formula; space group; case; method; remark; result; experimental value
Sc4PdAg; Cmmm, #65; -; r2SCAN+SOC; -; volume 21.3 Å³ per atom; -
Zr3Pd2Zn; P4mm, #99; -; PBEsol; -; volume 18.0 Å³ per atom; -
B2S2Te9; C2, #5; -; HSE06+D3(BJ); -; volume 26.8 Å³ per atom; -
Li2GeSe2Te; Imm2, #44; (001) in-plane biaxial strain of -1.5%; r2SCAN; -; computed lowest direct bandgap 1.585 eV; -
NaRhTe2; R-3m, #166; -; TM; doubtful: the gap is so narrow that the bands may be inverted; directionally averaged hole effective mass (harmonic mean) 0.591 m_e; -
KLaAg2I6; R3; -; r2SCANh; -; computed energy band gap 2.94 eV; -
Cu2CdPbSTe3; Cm, #8; keeping the Cu2CdGeSTe3 lattice; SevenNet-0 (machine-learned potential); without LO-TO splitting; highest optical phonon frequency at Γ 331 1/cm; -
chalcopyrite ZnGeP2; I-42d; -1% biaxial strain in the (110) plane; SevenNet-0 (machine-learned potential); -; volume 20.3 Å³ per atom; unstrained ZnGeP2 (I-42d): volume 20.05 Å³/atom (diffraction)